Computed values

* ordered Hg0.5Zn0.5Se (P3m1), -1% isotropic strain within the (0001) plane: DFT (PBE) energy relative to the unstrained cell 1.718 meV/atom, mean in-plane stress, positive in tension -0.853 GPa
* TiSiO4 (P-42_1m): rigid-ion Morse (force field) lowest optical phonon at the zone centre (negative if imaginary) 159.1 cm⁻¹
* SiTiN2 (R-3m): SevenNet-l3i5 (machine-learned potential) formation energy -1.1 eV per atom
* LuGaO3 (P6_3/mmc), applied [0001]–[11-20] shear of +0.75%: DFT (PBEsol) hole mass (harmonic mean over directions) 1.134 m_e
* lonsdaleite (C) (P6_3/mmc): SCC-DFTB (tight binding) lowest optical phonon at the zone centre (negative if imaginary) 572.6 cm⁻¹
* W2Ti (I4/mmm): SevenNet-0 (machine-learned potential) formation energy -0.3 eV per atom
* zircon-type LuPO4: PBE+D3(BJ) (remark: doubtful: it includes the strain energy of another functional's geometry) energy relative to the P6222 structure -75.92 meV/atom
* Pd2Si (P-62m), at p = 5 GPa: DFT (r2SCAN) density of states within about 0.2 eV of the Fermi level 0.213 states/eV per atom
* Al4P2AsSb (P-42m): DFT (r2SCAN) calculated smallest direct gap 0.889 eV
* SrPbRu2O6 (I-42m), +1.6% isotropic strain within the (100) plane: DFT (PBE) volume 13 Å³ per atom
* Au2SrSnO4 (P-3m1), +3.6% biaxial (10-10) strain at constant perpendicular cell length: DFT (PBEsol) (remark: doubtful: the average over energy may be far from the value at the Fermi level itself, and can even change the other way) density of states within about 0.2 eV of the Fermi level 0.750 states/eV per atom
* fluorite CdF2 (Fm-3m): DFT (r2SCAN) volume 13 Å³ per atom; vs lab value: volume 13.03 Å³/atom (diffraction)
* Pb6SSe3Te2 (Pm), +3% uniaxial strain along [001], other dimensions held: PET-OMat-S (machine-learned potential) energy relative to the unstrained cell 3.073 meV/atom, uniaxial stress, positive in tension 0.979 GPa
* W4S5Te3 (P3m1), +2% uniaxial strain along [1-100]: PBE+D3(BJ) volume 20 Å³ per atom
* Ge2SiC (P3m1), at 8 GPa: GFN1-xTB (tight binding) density of states within about 0.2 eV of the Fermi level 0.482 states/eV per atom
* full-Heusler Co2FeSi: PET-OMat-S (machine-learned potential) bulk modulus 185 GPa
* gray As (R-3m): PBE+D3(BJ) density 5.955 g/cm³, mean distance to the nearest neighbour 2.538 Å, lattice constant a 3.789 Å, lattice constant c 10.08 Å, shortest distance from As to another atom 2.538 Å; vs lab value: density 5700 kg/m³ (grey, rhombohedral), a = 3.768, c = 10.574 Å (arsenic type)
* Hf2V (P-3m1), constrained to the Hf2Ta lattice: DFT (LDA) density of states within about 0.2 eV of the Fermi level 1.525 states/eV per atom
* ordered CdSe0.5Te0.5 (R3m), -1% isotropic strain within the (0001) plane: revPBE+D3(BJ) lowest optical phonon at the zone centre (negative if imaginary) 22.92 cm⁻¹
* InNbS4 (P-6m2), +3% [11-20] uniaxial strain: PBE+D3(BJ) density of states within about 0.2 eV of the Fermi level 1.026 states/eV per atom, energy relative to the unstrained cell 3.751 meV/atom, uniaxial stress, positive in tension 2.040 GPa
* ordered AlAs0.5Sb0.5 (P-4m2), -1% [100] uniaxial strain: SevenNet-l3i5 (machine-learned potential) energy relative to the unstrained cell 0.503 meV/atom, uniaxial stress, positive in tension -0.613 GPa
* Ti2VMn2Zn3 (Amm2), +3% isotropic strain within the (001) plane: DFT (PBEsol) (remark: doubtful) volume 14 Å³ per atom
* BaB2ZrO6 (R-3), -3% biaxial (0001) strain at constant perpendicular cell length: DFT (PBEsol) mean distance to the nearest neighbour 1.562 Å, shortest distance from Zr to its first shell of neighbours 2.052 Å, longest distance from Zr to its first shell of neighbours 2.052 Å
* BaSrTi2O6 (Pm), +2.4% isotropic strain within the (100) plane: rVV10 hole mass (harmonic mean over directions) 1.242 m_e